With r2SCAN meta-GGA, we obtain for the (112) surface of Ba3SiO5 (space group I4/mcm) a VBM depth below vacuum of 2.5 eV.

Calculations on the (001) surface plane of BaCu2Te2 (barium copper telluride) (space group I4/mmm, No. 139) with r2SCAN meta-GGA yield a VBM depth below vacuum of 1.5 eV.

With r2SCAN meta-GGA, we obtain for the antifluorite sodium monoxide(111) surface a VBM depth below vacuum of 3.2 eV.

Calculations on the (010) surface plane of InAl3Sb4 (indium aluminum antimonide) (space group Pmn2_1, No. 31) with r2SCAN+rVV10 yield a VBM depth below vacuum of 5.0 eV.

Calculations on the (11-20) surface of TiNb2Co2NiSi3 (space group P3m1) (no spin) with r2SCAN meta-GGA yield a VBM depth below vacuum of 4.2 eV.

With r2SCAN meta-GGA, we obtain for the (310) surface of Mg4ZnS5 (space group I4/m) a VBM depth below vacuum of 5.7 eV.

Calculations on the NiAl4GeO9(001) surface (space group P-1, No. 2) with r2SCAN+U yield a VBM depth below vacuum of 6.4 eV.

Calculations on the (0001) surface plane of KSc3O5 (potassium scandium oxide) (space group P-6m2, No. 187) with r2SCAN meta-GGA yield a VBM depth below vacuum of 1.6 eV.

With r2SCAN meta-GGA, we obtain for the SrSiAs2(110) surface (space group I-42d, No. 122) a VBM depth below vacuum of 4.1 eV.

With r2SCAN meta-GGA, we obtain for the (101) surface plane of AgHgVO4 (silver mercury vanadium oxide) (space group P2_1/c, No. 14) a VBM depth below vacuum of 6.0 eV.

Calculations on the (100) surface plane of NaLiO (sodium lithium oxide) (space group Pnma, No. 62) with r2SCAN meta-GGA yield a VBM depth below vacuum of 3.9 eV.

With r2SCAN meta-GGA, we obtain for the (10-1) surface plane of Ba2Cu2ThS5 (barium copper thorium sulfide) (space group C2/m, No. 12) a VBM depth below vacuum of 4.9 eV.

With r2SCAN meta-GGA, we obtain for the (120) surface plane of GaAlN2 (gallium aluminum nitride) (space group Pna2_1, No. 33) a VBM depth below vacuum of 5.8 eV.

With r2SCAN meta-GGA, we obtain for the (110) surface of Ga2SiO4 (space group Pna21) a VBM depth below vacuum of 6.0 eV.

With r2SCAN meta-GGA, we obtain for the (101) surface plane of ZrTi3O8 (zirconium titanium oxide) (space group C222, No. 21) a VBM depth below vacuum of 7.2 eV.

With r2SCAN+rVV10, we obtain for the (001) surface plane of Li2CdSnSe4 (lithium cadmium tin selenide) (space group I-42m, No. 121) a VBM depth below vacuum of 5.1 eV.

With r2SCAN+D4, we obtain for the (0001) surface plane of germanium(II) selenide (GeSe) (space group R-3m, No. 166) a VBM depth below vacuum of 4.6 eV. Experiment gives GeSe (orthorhombic (GeS-type, Pnma)) an ionisation energy of 5.47 eV (photoemission).

With r2SCAN meta-GGA, we obtain for the (100) surface of Rb2NaYH6 (space group Fm-3m) a VBM depth below vacuum of 4.4 eV.

Calculations on the (110) surface plane of germanium(IV) oxide (GeO2) (space group Pbcn, No. 60) with r2SCAN meta-GGA yield a VBM depth below vacuum of 7.7 eV.

With r2SCAN meta-GGA, we obtain for the MgZnAl2As2Te2(001) surface (space group P-42_1m, No. 113) a VBM depth below vacuum of 5.4 eV.

With r2SCAN+U+rVV10, we obtain for the (121) surface of FeO (space group P-1) a VBM depth below vacuum of 4.1 eV.

Calculations on the (110) surface of Zr3O3N2 (space group Cmc21) with r2SCAN meta-GGA yield a VBM depth below vacuum of 5.5 eV.

With r2SCAN+U, we obtain for the (101) surface plane of Sr5Cu2O8 (strontium copper oxide) (space group I4/mmm, No. 139) a VBM depth below vacuum of 4.8 eV.

With r2SCAN+rVV10, we obtain for the (11-20) surface of Cs6PdI4 (space group R-3c) a VBM depth below vacuum of 2.6 eV.